Q: What does SCAN give for L12 TaIr3 (Pm-3m)?
A: The E_form is -0.81 eV per atom.

Task: estimate the revTPSS result for B2 TiOs.
Answer: E_form -0.72 eV per atom

Task: estimate the PBEsol result for magnesium zinc selenide (MgZnSe2) (R3m).
Answer: E_form -0.92 eV per atom

Q: What does PET-OMAD-S (machine-learned potential) give for Hg4TeS3 (P-43m)?
A: The E_form is -0.15 eV per atom.

Q: What does LDA give for InGa3As4 (P-4m2)?
A: The E_form is -0.28 eV per atom.

Q: What does PBEsol give for the Ni-Rh-Al compound NiRh3Al4 (Im-3m)?
A: The E_form is -0.96 eV per atom.

Task: estimate the PET-OMAD-S (machine-learned potential) result for B3As2Sb (I-4m2).
Answer: E_form 0.15 eV per atom

Task: estimate the PET-OMat-S (machine-learned potential) result for NbRuRhAl (P4mm).
Answer: E_form -0.61 eV per atom

Q: What does PBE give for zirconium vanadium silicide (ZrVSi2) (P4/mmm)?
A: The E_form is -0.24 eV per atom.

Task: estimate the PBE result for lanthanum boride (LaB6) (Pm-3m).
Answer: E_form -0.56 eV per atom
In experiments on LaB6 (Pm-3m), the formation enthalpy is -400 kJ/mol (cubic hexaboride).

Q: What does PBEsol give for zirconium titanium carbide (ZrTiC) (R3m)?
A: The E_form is -0.66 eV per atom.

Q: What does optB88-vdW give for strontium calcium zinc nitride (Sr3CaZn2N4) (Amm2) (remark: doubtful: it includes the strain energy of another functional's geometry)?
A: The E_form is -0.79 eV per atom.

Task: estimate the PBEsol result for hafnium chloride (HfCl2) (Fm-3m).
Answer: E_form -0.90 eV per atom

Q: What does PET-OMat-S (machine-learned potential) give for hafnium zirconium aluminum carbide (HfZr3Al2C2) (P3m1)?
A: The E_form is -0.71 eV per atom.

Q: What does PET-OMat-S (machine-learned potential) give for WTa2Pt (P4/mmm)?
A: The E_form is -0.28 eV per atom.

Q: What does LDA give for barium lead selenide (Ba3PbSe4) (Pm-3m)?
A: The E_form is -1.66 eV per atom.

Q: What does r2SCAN give for CsO3Cl (R3m)?
A: The E_form is -0.85 eV per atom.
Experiment gives it a formation enthalpy of -411.7 kJ/mol, or -0.8534 eV/atom (298.15 K, National Bureau of Standards evaluation of thermochemical measurements).

Task: estimate the PBEsol result for the Ti-Ru-Mo compound Ti2RuMo (P4/mmm).
Answer: E_form -0.42 eV per atom

Task: estimate the PBEsol result for YGaN2 (P-4m2).
Answer: E_form -0.91 eV per atom

Task: estimate the PBE result for cooperite (PtS) (remark: doubtful: it includes the strain energy of another functional's geometry).
Answer: E_form -0.42 eV per atom
Experimentally, it has a formation enthalpy of -81.6 kJ/mol (cooperite).

Task: estimate the PBE result for Mo2GeSi3 (P4mm).
Answer: E_form -0.39 eV per atom

Task: estimate the LDA result for YAg2Sn (Fm-3m).
Answer: E_form -0.44 eV per atom

Task: estimate the optB88-vdW result for Cs2AuSbCl6 (Fm-3m).
Answer: E_form -1.42 eV per atom

Task: estimate the PBEsol result for tantalum niobium carbide (TaNbC2) (P-6m2).
Answer: E_form -0.23 eV per atom